{"formula": "tetragonal MoGeSi", "sg": "P4mm", "xc": "MACE-MPA-0 (machine-learned potential)", "elastic tensor component C44 [GPa]": 133.3, "VRH Poisson's ratio": 0.202, "aggregate compressional wave velocity VP [km s⁻¹]": 7.114, "vt (polycrystal) [km s⁻¹]": 4.346, "elastic Debye temperature θD [K]": 585.9}
{"formula": "rhombohedral InBPSb", "sg": "R3m", "xc": "GGA-PBEsol", "atomic volume [Å³ per atom]": 22}
{"formula": "MgO", "case": "at 20 GPa", "xc": "r2SCAN meta-GGA", "computed lowest direct band-gap energy E_dir [eV]": 6.748, "measured": "MgO (NaCl type, Fm-3m) at ambient pressure: band gap = 8.0 eV"}
{"formula": "TiN", "sg": "Fm-3m", "case": "on the lattice of ScN", "xc": "DFT-LDA", "elastic tensor component C44 [GPa]": 147.7, "VRH Poisson's ratio": 0.151, "aggregate compressional wave velocity VP [km s⁻¹]": 7.925, "vt (polycrystal) [km s⁻¹]": 5.080, "elastic Debye temperature θD [K]": 749.8, "measured": "unstrained TiN (B1, Fm-3m): Debye temperature = 636 K (calorimetric, computed per mole of metal atoms only, low-temperature specific heat); unstrained TiN (Fm-3m): Poisson's ratio = 0.25, longitudinal speed of sound = 9.4 km/s (Brillouin scattering), transverse speed of sound = 5.72 km/s (Brillouin scattering); unstrained TiN (cubic, Fm-3m): C44 = 163 GPa"}
{"formula": "rock salt RbH", "sg": "Fm-3m", "case": "-3% biaxial strain in the (001) plane", "xc": "MACE-MPA-0 (machine-learned potential)", "atomic volume [Å³ per atom]": 26, "measured": "unstrained RbH (Fm-3m): volume = 27.50 Å³/atom (diffraction)"}
{"formula": "Ba2ZrTiO6", "sg": "Fm-3m", "case": "at 20 GPa", "xc": "SevenNet-l3i5 (machine-learned potential)", "atomic volume [Å³ per atom]": 13}
{"formula": "tetragonal Y2Sc2InN5", "sg": "I4/mmm", "case": "-1.6% biaxial strain in the (001) plane", "xc": "GGA-PBE", "computed lowest direct band-gap energy E_dir [eV]": 0.214}
{"formula": "rhombohedral NaLiTa2O6", "sg": "R3", "xc": "MACE-MPA-0 (machine-learned potential)", "remark": "without LO-TO splitting", "highest optical phonon frequency at Γ [cm⁻¹]": 917}
{"formula": "tetragonal CuGeO2", "sg": "P4/nmm", "xc": "rev-vdW-DF2", "atomic volume [Å³ per atom]": 13}
{"formula": "trigonal SiGe7", "sg": "P3m1", "xc": "GGA-PBE", "density [g/cm³]": 4.753, "mean nearest-neighbour distance [Å]": 2.465, "unit-cell parameter a [Å]": 4.040, "unit cell dimension c [Å]": 13.26, "⟨d⟩ from the Si site to its 4 NNs [Å]": 2.452}
{"formula": "trigonal SnPtS4", "sg": "P-3m1", "xc": "optB88-vdW", "Voigt–Reuss–Hill shear modulus [GPa]": 27.14, "Young's modulus (Voigt–Reuss–Hill average) [GPa]": 67.64, "elastic tensor component C11 [GPa]": 155.7, "elastic tensor component C12 [GPa]": 43.88, "elastic tensor component C13 [GPa]": 22.42}
{"formula": "orthorhombic Sn5C4Ge", "sg": "Imm2", "xc": "r2SCAN meta-GGA", "density of states N(E) averaged over approximately EF ± 0.2 eV [states/eV per atom]": 0.051}
{"formula": "monoclinic MnBr2", "sg": "C2/m", "case": "+4.5% shear strain between [010] and [001]", "xc": "SCAN", "maximum site-projected spin moment [μB]": 4.402, "measured": "unstrained MnBr2 (CdI2 type, P-3m1): ordered moment = 5 μB (for Mn)"}
{"formula": "hexagonal Fe2CoNi", "sg": "P-6m2", "xc": "EAM (force field)", "atomic volume [Å³ per atom]": 11}
{"formula": "monoclinic LuSbP", "sg": "C2", "xc": "GGA-PBEsol", "atomic volume [Å³ per atom]": 22}
{"formula": "rhombohedral Ti7NbC4", "sg": "R3m", "case": "+2.4% biaxial strain in the (10-10) plane", "xc": "GGA-PBE", "unit cell dimension c [Å]": 15.31, "density [g/cm³]": 4.730, "mean nearest-neighbour distance [Å]": 2.109, "min. Ti–1NN distance [Å]": 2.082, "maximum first-shell bond length around titanium [Å]": 2.147, "ε⊥ (normal to the (10-10) plane) [%]": -1.659}